crystal, symmetry, case, theory, remark, result, expt.
Ta₂SnSe₄, Imm2, +3.6% biaxial strain parallel to (100), r2SCAN meta-GGA, -, volume 25 Å³ per atom, -
Ir₄ZnGa₃, P4/mmm, -, PET-MAD-S 1.6 (machine-learned potential), -, shear modulus (Hill average) 100.6 GPa; Young's modulus (Hill average) 261.1 GPa; elastic constant C11 352.5 GPa; elastic constant C12 152.5 GPa; elastic constant C13 145.3 GPa; elastic constant C33 351.1 GPa, -
AuCuAgSn, Ama2, -, DFT (PBEsol), -, formation energy 0.0 eV per atom, -
SrCoIn, Pnma, -, OFR2, -, density of states within about 0.4 eV of the Fermi level 1.107 states/eV per atom, -
2H-tantalum disulfide, -, +1% biaxial (0001) strain at constant perpendicular cell length, r2SCAN+D3(BJ), -, mean distance to the nearest neighbour 2.475 Å; shortest distance from S to its first shell of neighbours 2.475 Å; longest distance from S to its first shell of neighbours 2.475 Å, -
Sr₂MgH₆, P3̄m1, uniaxially strained by +2% along [112̄0], HSE06 hybrid DFT, -, lattice constant a 5.485 Å; lattice constant c 4.169 Å; density 3.109 g/cm³; mean distance to the nearest neighbour 2.084 Å; shortest distance from H to its first shell of neighbours 1.937 Å; longest distance from H to its first shell of neighbours 1.961 Å, "unstrained Sr2MgH6 (P-3m1): a = 5.561, c = 4.171 Å (293 K, powder diffraction)"
Pt₆GeSi₂, Fmmm, +1.6% biaxial (001) strain at constant perpendicular cell length, rSCAN, -, density of states within about 0.2 eV of the Fermi level 0.252 states/eV per atom, -
Cs₂UO₄ (cesium uranate), I4/mmm, -, HSE06 hybrid DFT, -, calculated band gap 3.7 eV, -
Na2CaHfTe4, P2/m, -, HSE06 hybrid DFT, -, shortest distance from Hf to its first shell of neighbours 2.890 Å; longest distance from Hf to its first shell of neighbours 2.951 Å, -
matlockite-type BaFCl, -, -, DFT (PBEsol), -, volume 23 Å³ per atom, volume = 23.25 Å³/atom (diffraction)
Ti₂VTe₄, P1̄, +2.4% biaxial strain parallel to (001), r2SCAN meta-GGA, doubtful, "energy relative to the unstrained cell 8.029 meV/atom; mean in-plane stress, positive in tension 2.097 GPa", -
Ti₂Ni₃Cu₃, R32, -, TPSS, doubtful: it includes the strain energy of another functional's geometry, formation energy -0.3 eV per atom, -
Zr₃Ti₃C₂N₄, Pmm2, uniaxially strained by -1.2% along [010], r2SCAN meta-GGA, -, "density of states within about 0.4 eV of the Fermi level 0.323 states/eV per atom; energy relative to the unstrained cell 2.582 meV/atom; uniaxial stress, positive in tension -6.228 GPa", -
GaAl₂Sb₃, P3m1, -, DFT (PBEsol), -, shear modulus (Hill average) 29.40 GPa; Young's modulus (Hill average) 74.63 GPa; elastic constant C11 97.34 GPa; elastic constant C12 36.79 GPa; elastic constant C13 25.86 GPa, -
Ba₃IrO₆, C2/m, -2.4% biaxial strain parallel to (010), HSE06 hybrid DFT, doubtful: two programs disagree under PBEsol, magnetic moment 0.3 μB per atom, -
Fe2CrCSn, P4/mmm, -, LAK, -, magnetic moment 1.4 μB per atom, -